compound; space group; system; method; result; measured
Ta3W3Ti2; Immm; at 8 GPa; DFT (r2SCAN); "distance from Ti to its farthest first-shell neighbor 3.271 Å; volume change -3.554 %"; -
Fe₁₃Ga₃; #38; at p = 10 GPa; DFT (r2SCAN); magnetic moment per atom 2.05 μ_B/atom; -
Sn₃Pt₂Te₁₀; #164; -; rev-vdW-DF2; mean density of states in a window of roughly ±0.4 eV centred on EF 0.499 states/eV per atom; -
TiPdGe; #187; -; SevenNet-0 (machine-learned potential); V/N 15.3 Å³ per atom; TiPdGe (P-62m): volume 15.52 Å³/atom (293 K, diffraction)